Simulation summary

PBE+D3(BJ) predicts that Sr2CuO2Br2 (I4/mmm, #139) (ε_[001] = +1.5%, uniaxial) has a volume of 19.5 Å³ per atom. Experimentally, unstrained Sr2CuO2Br2 (I4/mmm) has a volume of 19.50 Å³/atom (diffraction). PBE predicts that δ-NbN has a volume of 10.9 Å³ per atom. Measurements on it find a volume of 10.52 Å³/atom (diffraction). PET-OMat-S (machine-learned potential) gives NbW (Cmmm, #65) (at 12 GPa) a volume of 16.3 Å³ per atom. PBEsol gives ordered Al0.5Ga0.5P0.25As0.75 (Pm, #6) a volume of 22.1 Å³ per atom. PBEsol gives Sn3PtS7Se (R3m, #160) (ε_[0001] = -0.5%, uniaxial) a volume of 22.9 Å³ per atom. r2SCAN gives rhombohedral Bi (R-3m) a volume of 36.6 Å³ per atom. In experiments on it, the volume is 35.39 Å³/atom (diffraction). PBEsol gives xenotime YPO4 (I41/amd) a volume of 11.9 Å³ per atom. Measurements on it find a volume of 11.94 Å³/atom (diffraction). r2SCAN gives ordered Hf0.25Ti0.75Si (Pm, #6) a volume of 15.3 Å³ per atom. PBEsol gives antifluorite K2Se (Fm-3m) (-1.5% biaxial strain in the (001) plane) a volume of 36.1 Å³ per atom. Measurements on unstrained K2Se (Fm-3m) find a volume of 37.69 Å³/atom (diffraction). PBEsol predicts that K2PtBr4 (P4/mmm, #123) has a volume of 33.0 Å³ per atom. PBE+U predicts that EuY2Ni (Pnma) has a volume of 28.3 Å³ per atom. PBEsol gives In2Al4NP5 (Cm, #8) (ε_[100] = -0.75%, uniaxial) a volume of 20.0 Å³ per atom. r2SCAN gives TaW4Mo3 (Cmmm, #65) (ε_[010] = +2%, uniaxial) a volume of 16.2 Å³ per atom. PBEsol predicts that defect chalcopyrite CdGa2Se4 has a volume of 25.3 Å³ per atom. As measured, CdGa2Se4 (I-4) has a volume of 25.28 Å³/atom (diffraction). SevenNet-l3i5 (machine-learned potential) gives ordered Cd0.5Mg0.5WO4 (P2, #3) a volume of 12.4 Å³ per atom. SevenNet-l3i5 (machine-learned potential) gives Bi2YScO6 (P3m1, #156) a volume of 14.2 Å³ per atom. MACE-MPA-0 (machine-learned potential) gives ordered Si0.5Ge0.5O2 (F-43m, #216) a volume of 19.2 Å³ per atom. PBEsol predicts that cubic PbHfO3 (Pm-3m) (started as Pmmm) has a volume of 14.0 Å³ per atom. Measurements on PbHfO3 (Pbam) find a volume of 13.97 Å³/atom (diffraction). GFN1-xTB (tight binding) predicts that Mo2SSe3 (P3m1) (remark: doubtful: it relaxed to a cell whose proportions differ from the given one's by over 8%) has a volume of 19.6 Å³ per atom. MACE-MPA-0 (machine-learned potential) gives ordered Cd0.5Zn0.5S0.75Se0.25 (P3m1, #156) (ε_biax = +0.5% in the (0001) plane) a volume of 24.2 Å³ per atom. PBE predicts that Ti4Al2CN (P-3m1) (+1.5% biaxial strain in the (0001) plane) has a volume of 13.9 Å³ per atom. vdW-DF-C09 predicts that ordered Hf0.5Zr0.5N (P-6m2, #187) (ε_biax = +2.25% in the (10-10) plane) has a volume of 12.1 Å³ per atom. r2SCAN gives isoferroplatinum (Pt3Fe) (remark: not the ground state) a volume of 14.7 Å³ per atom. When it is measured, the volume is 14.42 Å³/atom (diffraction). SCAN predicts that rock-salt PbSe has a volume of 29.2 Å³ per atom. In the lab, it shows a volume of 28.67 Å³/atom (298 K, diffraction).